First-principles data

Formula; Space group; System; lab value; Method; Remark; Theoretical VBM–CBM gap [eV]
CuPSe; Pnma, No. 62; (001) surface, 10.7 Å thin film; -; HISS; -; 0.00
Ir2CoZn; R3m, No. 160; -; -; PBEsol+DMFT; -; 0.00
sodium indate; R-3m, No. 166; -; optical gap 3.85 eV (from a Tauc plot, at an unstated temperature, by diffuse reflectance, on a powder); PBEsol; -; 1.99
Ba2SnTe3; P-3m1, No. 164; (11-20) surface, 9.5 Å thin film; -; PBEsol; -; 1.44
Ru2BiPb3; C2/m, No. 12; -; -; HISS; -; 0.00
Ga5As4Sb; I-4m2; (100) surface, 4.1 Å film; -; PBEsol; -; 0.95
calcium triphosphide; C2/m, No. 12; (100) surface, 7.9 Å thin film; -; HSE12s; -; 0.37
Cd3Zn2Se2Te3; Imm2; (100) surface, 4.3 Å film; -; r2SCAN; -; 2.06
Hf4GaGeC2; P-6m2, No. 187; (11-20) surface, 8.2 Å thin film; -; HSE06; -; 0.00
HfMoN2; Pnma; (100) surface, 10.9 Å film; -; HSE12s; -; 0.00
Be4Si4SbNAs6; P1; -; -; PBEsol0; -; 1.23
pyrite-type magnesium ditelluride; -; (110) surface, 7.4 Å thin film; -; HSE06@PBE; -; 1.63
CaSn2S3; I4/mmm; (110) surface, 11.4 Å film; -; r2SCAN; -; 1.75
Cu2HgGeTe4; Fmm2, No. 42; -; -; HSE06; -; 0.36
ZnGaAsS; R3m, No. 160; -; -; PBEsol; -; 0.90
Sr2PtIn6; P-3m1; (10-10) surface, 11.2 Å film; -; SCAN+rVV10; -; 0.00
Nb2Mo2S3Se5; Cm, No. 8; -; -; HISS; doubtful; 0.26
ordered BeSe0.5Te0.5; I-42d, No. 122; -; -; GLLB-SC; -; 3.49
Y3PSb2; I4/mmm, No. 139; (100) surface, 10.5 Å thin film; -; HSE06; -; 0.00
RhCuAl2; Cmme, No. 67; -; -; HSE12s; -; 0.00
RuAl6Si2; P-62m, No. 189; (10-10) surface, 17.5 Å thin film; -; WC; -; 0.00
CdC4N2H4Cl2; C2/m; -; -; HISS; -; 4.45
Ti2Cr2C3; R-3m, No. 166; -; -; PBEsol+DMFT; -; 0.00
Mg3PdZn; C2/m, No. 12; (001) surface, 11.3 Å thin film; -; HSE06; -; 0.00
Cs2RbI3; Immm, No. 71; (100) surface, 8.0 Å thin film; -; HSE12s; -; 4.07
RbPtO6I; P312, No. 149; (11-20) surface, 5.2 Å thin film; -; HSE06; -; 2.89
La3InGe; Fmmm, No. 69; (110) surface, 11.6 Å thin film; -; LDA; -; 0.00
Cu3Ga; Pm-3m, No. 221; -; -; mBEEF; -; 0.00
Ni10AlGaAs2; I4/mmm, No. 139; -; -; HSE06; -; 0.00
SnTe3; P4/nmm; (100) surface, 4.4 Å film; -; r²SCAN+SOC; -; 0.00
LaHfNbN3; P2_1/m, No. 11; -; -; HSE06; -; 0.00
Fr4RbBr5; Immm, No. 71; (100) surface, 10.2 Å thin film; -; PBEsol; -; 3.59